Simulation summary

crystal & space group & system & lab value & method & remark & result \\
\hline
MoAs & P6_3/mmc, #194 & - & - & DFT-PBEsol & - & V/N 15.8 A^3/atom \\
RbLiS & P6_3/mmc, #194 & - & - & GW (G0W0 from PBE) & - & computed minimum vertical band gap 4.163 eV \\
Si3GeN4SeO & P1, #1 & -1.5% biaxial strain parallel to (100) & - & DFT-PBEsol & - & V/N 12.7 A^3/atom \\
Li8TiO6 & R-3, #148 & - & - & DFT (r2SCAN) & doubtful & effective mass of electrons 4.22 m_e \\
Ag3Au & Pm-3m, #221 & constrained to the Ag3In lattice & - & DFT-PBE & without LO-TO splitting & highest optical phonon frequency at Γ 126 1/cm \\
TaNbCN & R3m & - & - & DFT-PBEsol & - & crystal density 11.49 g/cm^3; average nearest-neighbor distance 2.179 angstrom; unit-cell parameter a 3.127 angstrom; cell length c 15.36 angstrom; minimum Nb–neighbor distance d_min 2.166 angstrom \\
TaMo2 & Fmmm, #69 & +1.5% biaxial strain parallel to (001) & - & EAM (force field) & - & strain energy 8.629 meV per atom; mean biaxial stress (tension positive) 5.500 GPa \\
ScGaAl2N4 & Cm, #8 & external pressure of 7.5 GPa & - & DFT-PBE & - & maximum distance from Al to its first-shell neighbors 1.949 angstrom; volumetric change -4.024 % \\
NaSb2 & C2/m, #12 & - & - & DFT (LDA) & - & V/N 30.7 A^3/atom \\
LiAgIn2S4 & I-4, #82 & - & - & DFT-PBE & - & ΔE_f -0.71 eV atom⁻¹ \\
MgZnNBr & R3m, #160 & external pressure of 1 GPa & - & r²SCAN+rVV10 & - & reciprocal of the direction-averaged inverse hole effective mass 0.674 m_e \\
r-BN & R3m & - & BN (hexagonal (h-BN), P63/mmc): smallest direct gap = 6.45 eV (film, doped, 300 K, photocurrent excitation spectroscopy) & GW (G0W0 from PBE) & - & computed minimum vertical band gap 6.394 eV \\